Computed values

compound; space group; system; lab value; method; remark; result
BaCa2PSb; P4mm; -; -; LAK; -; computed bandgap 1.9 eV
SrSeO3 (strontium selenite); Pnma; zirconium on the selenium site (Zr_Se), 1/8 substitution; -; PBEsol; -; "computed maximum gap around the Fermi energy 3.488 eV; computed energy of the lowest unoccupied state relative to the highest occupied state 3.488 eV"
CsKCd2Sb2(11-20) slab; P-3m1; 4.8-Å-thick slab; -; PBEsol+D3(BJ); doubtful: it includes the strain energy of another functional's geometry; surface energy γ 0.5 J/m2
YWO4(010) slab; Cmmm; 10.3-Å-thick slab; -; HSE06; doubtful: it includes the strain energy of another functional's geometry; surface energy γ 0.6 J/m2
Hf2TiSe2Te4; C2/m; 2D sheet, 1 layer thick; -; LDA; doubtful: it includes the strain energy of another functional's geometry; formation enthalpy -0.9 eV atom⁻¹
CdHg3Se3Te; R3m; -; -; HSE06; -; computed energy of the lowest unoccupied state relative to the highest occupied state 0.153 eV
Nb2Ru; P-3m1; -; -; PET-OMat-S (machine-learned potential); -; lowest ω_opt(Γ) (< 0 if imaginary) 157.6 1/cm
ZrTi2TaN4; P2/m; tin on the zirconium site (Sn_Zr), 1/4 substitution; -; r²SCAN; -; average DOS within approximately ±0.4 eV of the Fermi level 0.410 states/eV per atom
NbAuAl(110) slab; I4mm; 8.4-Å-thick slab; -; WC; doubtful: it includes the strain energy of another functional's geometry; surface energy γ 1.7 J/m2
Cr2WMoC4; Pmm2; -; -; SG4; -; average DOS within approximately ±0.4 eV of the Fermi level 0.297 states/eV per atom
Sc3Pt2; P-3m1; -; -; HSE06; -; computed bandgap 0.0 eV
Ag9Zn2Al; P4/mmm; neutral vacancy on the silver sublattice (V_Ag) (site 3 of 4), 24-site supercell, all Δμ = 0 relative to the elemental phases; -; PBEsol; -; defect formation energy 0.8 eV
BaAgBi; P63/mmc; -; volume = 32.39 Å³/atom (diffraction); PBEsol; -; atomic volume 32 A^3/atom
CuAgB2S4; I-4; -; -; PBEsol; -; CBM effective mass 0.57 m_e
Pd2GeO6; C2/m; 2D sheet, 3-layer; -; HSEsol; -; electron affinity (EA) 6.4 eV
BeZn3Se4; I-42m; Ga substituting for Be, 1 in 4; -; PBEsol; -; ΔE_sub 1.7 eV
epsilon-indium(III) sulfide; -; copper on the indium site (Cu_In), 1/12 substitution; -; LDA; -; "net spin magnetic moment per cell 0.001 μ_B; highest spin magnetic moment among all atomic sites 0.000 μ_B"
PtPd3(100) slab; I4/mmm; 5.8-Å-thick slab; -; r²SCAN; -; average DOS within approximately ±0.2 eV of the Fermi level 1.839 states/eV per atom
LaCoNiAs2(100) slab; I-4m2; 4.1-Å-thick slab; -; r²SCAN; -; work function Φ 4.6 eV
TiMo2TaS8; P-6m2; -; -; HSEsol; -; average DOS within approximately ±0.4 eV of the Fermi level 0.213 states/eV per atom
SrSnO3 (strontium stannate); Imma; silicon on the oxygen site (Si_O) (3-fold site), 1/18 substitution; -; PBE0; -; computed energy of the lowest unoccupied state relative to the highest occupied state 1.581 eV
Ba5Ca; P4/mmm; (101) surface, 13.7 Å film; -; r²SCAN; -; surface energy γ 0.4 J/m2
Pd7Au; Fm-3m; Co substituting for Pd (next to 2 Au and 10 Pd), 1 in 28; -; LDA; doubtful: it includes the strain energy of another functional's geometry; ΔE_sub 0.4 eV
CoNi2Sn4; C2/m; (001) surface, 10.0 Å film; -; r²SCAN; -; "⟨dNN⟩ 2.527 Å; vertical distance between the film's topmost and bottommost nuclei 7.959 Å; shortest interatomic distance 2.486 Å"